Computed values

Crystal  Space group  System  observed  Theory  Remark  Result
monoclinic ordered Ba1.5Sr1.5P2O8  C2/m, monoclinic  chlorine substituting for oxygen (site 1 of 6), 1 out of 16  -  DFT-PBE  doubtful: it includes the strain energy of another functional's geometry  substitution energy 4.14 eV
trigonal ordered Mg0.5Zn0.5O(11-20) slab  P3m1, trigonal  8.2 Å slab  -  PBEsol+D3  -  electron affinity 3.37 eV
rhombohedral MnBiSbTe4  R3m, rhombohedral  -  -  PBE+D3(BJ)  -  formation energy -0.17 eV per atom
brookite TiO2(010) slab  Pbca, orthorhombic  9.3 Å slab  TiO2 (brookite, Pbca): mean surface energy 1 J/m² (calorimetry)  SevenNet-0 (machine-learned potential)  -  surface energy 0.75 J/m²
RuB2-type OsB2  -  neutral boron self-interstitial, Os-rich limit, 24-atom supercell  -  DFT-PBEsol  -  formation energy 3.83 eV
monoclinic ordered MgGe0.5Si0.5N2  Pc, monoclinic  -  -  PBE0@PBE  -  calculated widest gap near the Fermi level 5.265 eV; calculated gap between filled and empty levels 5.265 eV
monoclinic Fe3CoPdNi(010) slab  Cm, monoclinic  5.4 Å slab  -  DFT-PBEsol  -  magnetic moment 1.90 μB per atom
LaNi2B2C  I4/mmm  (100) surface, 5.6 Å film  -  DFT-PBEsol  -  density of states within about 0.2 eV of the Fermi level 0.472 states/eV per atom
monoclinic ordered GaTe0.25Se0.5S0.25  Cm, monoclinic  -  -  MACE-MPA-0+D3(BJ) (machine-learned potential)  -  volume 24.9 Å³ per atom
tetragonal ordered Hf0.5Zr0.5S2(100) slab  I-4m2, tetragonal  10.1 Å slab  -  DFT-PBE  -  electron affinity 5.12 eV
orthorhombic ordered Ga0.2Al0.8Sb(100) slab  Imm2, orthorhombic  8.7 Å slab  -  PET-OMAD-S+D3(BJ) (machine-learned potential)  -  surface energy 0.83 J/m²
GaBP2  P-4m2  Sn substituting for Ga, 1 in 8  -  DFT-PBE  -  calculated gap between filled and empty levels 0.000 eV
trigonal Zn5CdSe3Te3  P31m, trigonal  -  -  PET-MAD-S 1.6 (machine-learned potential)  -  bulk modulus 50 GPa
BiSbSeTe2  C2/m  sheet, 1 layer  -  PBE+D3(BJ)  -  cleavage energy 0.45 J/m²
trigonal Ta2NbC3(10-10) slab  P-3m1, trigonal  5.5 Å slab  -  DFT (r2SCAN)  -  surface energy 3.38 J/m²
HgZnS2  P3m1  (11-20) surface, 7.9 Å film  -  HSE06@PBE  -  calculated band gap 2.51 eV
monoclinic Fe2GaAs(100) slab  P21, monoclinic  4.5 Å slab  -  DFT-PBE  doubtful: it includes the strain energy of another functional's geometry  surface energy 0.99 J/m²
orthorhombic TiCrSi2  Imm2, orthorhombic  -  -  MACE-MPA-0 (machine-learned potential)  -  volume 13.1 Å³ per atom
β-tin Si  I41/amd  neutral Si interstitial, 32-atom cell  -  DFT-PBEsol  -  density of states within about 0.4 eV of the Fermi level 0.369 states/eV per atom
cubic ordered Zn0.25Cd0.75S  P-43m, cubic  -  -  PET-OMat-S (machine-learned potential)  -  volume 24.5 Å³ per atom
L11 NiCu  R-3m  (10-10) surface, 5.7 Å film  -  DFT-PBEsol  -  magnetic moment 0.14 μB per atom
orthorhombic MgSiO3  Imm2, orthorhombic  -  MgSiO3 (α1): formation enthalpy -1548.9 kJ/mol (298 K)  DFT-PBE  -  formation energy -2.58 eV per atom
hexagonal ordered Ge0.75Si0.25  P63mc, hexagonal  arsenic substituting for germanium (next to 1 Ge and 3 Si), 1-in-24 doping, with -1.6% equibiaxial strain parallel to (0001)  -  DFT-PBEsol  -  substitution energy 0.52 eV
tetragonal BaAg2As2  I4/mmm, tetragonal  -  -  r2SCAN+SOC  -  density of states within about 0.4 eV of the Fermi level 0.301 states/eV per atom
WMoS4  Pm  -  WMoS4 (alloy, P63/mmc): smallest direct gap 1.92 eV (80 K, reflectance)  DFT-PBE  -  calculated smallest direct gap 1.589 eV
orthorhombic ordered K0.5Rb0.5SrCl3  Cmmm, orthorhombic  -  -  rSCAN  doubtful: it includes the strain energy of another functional's geometry  energy of mixing from RbSrCl3 and KSrCl3 in the P4/mbm structure 0.556 meV/atom
rock-salt SnTe(110) slab  -  6.8 Å slab  -  DFT-PBE  -  surface energy 0.40 J/m²
Sc4AlInN6  C2/m  -  -  hybrid DFT (HSE06)  -  calculated band gap 2.06 eV
La2GaAlO6  R-3  (11-20) surface, 10.8 Å film  -  DFT (LDA)  -  calculated smallest direct gap 3.365 eV
cubic SrTiO3  Pm-3m, cubic  neutral strontium monovacancy, 40-atom supercell, referenced to the pure elements  -  DFT-PBE  doubtful: it includes the strain energy of another functional's geometry  formation energy 8.32 eV
MgCdSe2  R3m  (11-20) surface, 6.5 Å film  -  DFT (r2SCAN)  -  ionization energy 6.09 eV
orthorhombic ZrPtSi2(100) slab  Pmn21, orthorhombic  4.1 Å slab  -  DFT-PBEsol  -  work function 4.50 eV